DFT results

Task: estimate the GGA-PBEsol result for cubic Ir1 Sn2 (Fm-3m, No. 225).
Answer: electron-phonon resistivity at 300 K 16.0 μΩ·cm

Q: What does GGA-PBEsol give for hexagonal C2 Hf1 (P6/mmm, No. 191) (at the lattice parameters of HfB2)?
A: The density of states within about 0.2 eV of the Fermi energy is 0.291 states/eV per atom and the average v_F is 8.259 10⁵ m/s.

Task: estimate the GGA-PBEsol result for B1 scandium monophosphide.
Answer: bulk modulus B 104 GPa

Q: What does GGA-PBEsol give for hexagonal close-packed zinc metal?
A: The lowest zone-centre optic mode frequency (negative when imaginary) is 82.79 cm-1.

Task: estimate the WC result for BAl2P2As (P3m1).
Answer: electron effective mass 0.34 m₀

Task: estimate the r²SCAN result for tetragonal Al1 B2 N2 P1 (I-4m2, No. 119).
Answer: electron effective mass 0.35 m₀

Q: What does GGA-PBEsol give for body-centered cubic elemental sodium (ε_biax = +1% in the (110) plane, all other strains zero) (remark: doubtful)?
A: The mean distance to the closest neighbouring atom is 3.625 Å, the smallest first-neighbour distance of sodium is 3.625 Å and the longest Na–neighbour distance in the first coordination sphere is 3.649 Å.

Experimentally, BN (hexagonal (h-BN), P63/mmc) has a smallest direct gap of 6.4 eV (film, 300 K, photocurrent spectroscopy).
Q: What does HSE06@PBE give for orthorhombic boron nitride (Fmm2, No. 42) (ε_biax = +3% in the (010) plane, all other strains zero)?
A: The calculated smallest valence-to-conduction band gap at the same k-point is 5.683 eV.

Task: estimate the optB88-vdW result for cubic Al1 Cu1 Hf2 (Fm-3m, No. 225).
Answer: calculated energy band gap 0.00 eV

Task: estimate the r²SCAN result for NiAs-type PtSb (P63/mmc).
Answer: ρ_ab (phonon-limited, 300 K) 17.04 μΩ·cm and mean free path of electrons at room temperature 6.575 nm

Q: What does GGA-PBEsol give for trigonal magnesium germanium nitride (P3m1, No. 156)?
A: The lowest zone-centre optic mode frequency (negative when imaginary) is 154.9 cm-1.

Task: estimate the r²SCAN result for NbMoCN (P3m1).
Answer: C13 187.4 GPa, C33 772.6 GPa, C44 256.4 GPa, polarization-averaged intraband plasma energy 3.454 eV, basal-plane Drude plasma energy ħω_p 3.592 eV and Drude ħω_p (c-axis component) 3.159 eV